First-principles data

Calculations on ordered Si0.5Ge0.5 (space group P3m1) (+1.2% uniaxial strain along [11-20]) with SCAN yield a mean atomic volume of 21.5 Å3/atom.
Calculations on ordered InP0.625As0.375 (space group Pm) with GFN1-xTB (tight binding) yield a mean atomic volume of 27.1 Å3/atom.
With GGA-PBEsol, we obtain for ZrSi3O8 (space group C2) (+4.5% shear strain between [010] and [100]) a strain energy of 2.648 meV/atom and a shear component of the stress tensor of 1.087 GPa.
Calculations on Li3Au (space group Fm-3m) with PET-MAD-S 1.6 (machine-learned potential) yield a mean atomic volume of 15.3 Å3/atom. Measurements on it find a volume of 15.64 Å³/atom (diffraction).